With PBE, we obtain for Zn3Cd3S2Se2Te2 in Pm (superlattice with a 1 + 1 repeat) a V/N of 27.2 A^3/atom.

With PBE, we obtain for NiAs-type CrTe in P63/mmc a magnetic moment per atom of 1.71 μB/atom. In experiments on it, the saturation moment per atom is 1.15 μB (NiAs type).

Calculations on Ge2N2O in Cmc2_1 with PBE yield an electron effective mass m* of 0.33 mₑ.

With PBEsol, we obtain for HgAlGaS4 in P2 (2 + 2 superlattice) (remark: doubtful) a directional harmonic mean hole mass ⟨1/mh*⟩⁻¹ of 0.447 mₑ.

Calculations on Mo6IrPt in P-4m2 (2 + 2 superlattice) with PET-MAD-S 1.6 (machine-learned potential) yield a V/N of 15.4 A^3/atom.

Calculations on ScTlS2 (scandium thallium sulfide) in R-3m with SCAN yield a calculated electronic band gap of 0.96 eV. Experiment gives ScTlS2 (P63/mmc) a band gap of 1.51 eV (optical).

Calculations on Li2VSeS in Cmm2 (superlattice with a 2 + 2 repeat) with SevenNet-l3i5 (machine-learned potential) yield a GH of 17.26 GPa and a modulus of elasticity (Hill average) of 45.22 GPa.

With PET-MAD-S 1.6 (machine-learned potential), we obtain for Ba2F2IBr in P2_1/m (superlattice with a 2 + 2 repeat) a V/N of 27.4 A^3/atom.

Calculations on HfTiSi2O8 in Cmmm (superlattice with a 2 + 2 repeat) with PBEsol yield a directional harmonic mean hole mass ⟨1/mh*⟩⁻¹ of 1.778 mₑ.

Calculations on EuCd2Sb2 (europium cadmium antimonide) in P-3m1 with PBE yield a magnetic moment per atom of 1.39 μB/atom. In experiments on it, the saturation moment per atom is 1.4 μB (trigonal, single crystal, in a saturating field, 2 K, isothermal magnetisation).

With PBE, we obtain for Bi2ScAlO6 (bismuth scandium aluminum oxide) in R3 (superlattice with a 1 + 1 repeat) (remark: doubtful: it includes the strain energy of another functional's geometry) a formation energy of -2.19 eV/atom.

Calculations on MgCdZn2O4 (magnesium cadmium zinc oxide) in P-4m2 (superlattice with a 1 + 1 repeat) with LDA yield a compression modulus of 142 GPa.

With r2SCAN, we obtain for NbWMo2C2Si2 in P3m1 (2 + 2 superlattice) a mean density of states in a window of roughly ±0.4 eV centred on EF of 0.491 states/eV per atom.

With PBEsol, we obtain for RbNbO3 (rubidium niobium oxide) in P4mm (remark: doubtful) an electron effective mass m* of 0.46 mₑ.

With MACE-MPA-0+D3(BJ) (machine-learned potential), we obtain for RbO (rubidium oxide) in Immm a formation energy of -1.24 eV/atom. Measurements on it find a formation enthalpy of -472 kJ/mol for Rb2O2 (298 K).

With LDA, we obtain for Pd4SnPbGe2 (palladium tin lead germanide) in Pm (superlattice with a 1 + 1 repeat) a V/N of 17.4 A^3/atom.

Calculations on Li2MgGeO4 in C2/m with PBE (remark: doubtful: it includes the strain energy of another functional's geometry) yield a formation energy of -2.09 eV/atom.

Calculations on Ti3Al in P63/mmc with PBEsol yield a formation energy of -0.29 eV/atom. In the lab, Ti3Al (P63/mmc) shows a formation enthalpy of -100 kJ/mol.

Calculations on Ni2BC in Pmma (superlattice with a 1 + 1 repeat) with rSCAN (remark: doubtful: it includes the strain energy of another functional's geometry) yield a formation energy of 0.31 eV/atom.

Calculations on SnGe3S4 in Pm with PET-OMat-S (machine-learned potential) yield a V/N of 22.5 A^3/atom.

Calculations on MgZnSnSiO6 in R3 (2 + 2 superlattice) with PBE (remark: doubtful: it includes the strain energy of another functional's geometry) yield a formation energy of -2.00 eV/atom.

With PBE+D3(BJ), we obtain for a sheet of NbSe2 (niobium selenide) (double layer, interlayer rotation 180°, Se–Se eclipsed across the interface) a work function of 5.55 eV.

With LDA, we obtain for K2SnGeSb2 in P3m1 (superlattice with a 1 + 1 repeat) a V/N of 32.4 A^3/atom.

Calculations on Cs2SnPbCl6 (cesium tin lead chloride) in P4/mmm (superlattice with a 1 + 1 repeat) with PET-OMat-S (machine-learned potential) yield a GH of 9.32 GPa, a modulus of elasticity (Hill average) of 24.50 GPa, a Poisson's ratio (Hill) of 0.315, a longitudinal acoustic velocity (polycrystalline average) of 3.082 km/s, an isotropic aggregate VS of 1.602 km/s and a Debye temperature from elastic constants of 160.5 K.

With PBE, we obtain for NbVO4 in Pmn21 (2 + 2 superlattice) a magnetic moment per atom of 0.31 μB/atom.

Calculations on a sheet of SnSSe (double layer, interlayer rotation 180°, S–S eclipsed across the interface) with r2SCAN+D3(BJ) yield a calculated Eg (direct) of 1.454 eV.

With r2SCAN, we obtain for a sheet of TaSSe (two layers, turned 180°, Se over S) a mean density of states in a window of roughly ±0.2 eV centred on EF of 0.766 states/eV per atom.

With PET-OMAD-S (machine-learned potential), we obtain for NaLiTe2 in P3m1 a V/N of 27.8 A^3/atom.

Calculations on In3GaAs2P2 in R3m (superlattice with a 1 + 1 repeat) with PBE+D3(BJ) (remark: doubtful: the gap is so narrow that the bands may be crossed or inverted) yield a calculated electronic band gap of 0.05 eV.

Calculations on AlGaO3 (aluminum gallium oxide) in Cm (superlattice with a 2 + 2 repeat) with PBEsol (remark: doubtful) yield a directional harmonic mean hole mass ⟨1/mh*⟩⁻¹ of 4.633 mₑ.

With PBE+D3(BJ), we obtain for a sheet of SnSb2Se2Te2 (bilayer, 0° twist, Te atop Sn) a bilayer E_bind per unit area of 0.396 J/m^2.

With LDA, we obtain for a sheet of GeBiSbS4 (two monolayers in the same orientation, sulfur above sulfur) (remark: doubtful) a work function of 6.29 eV.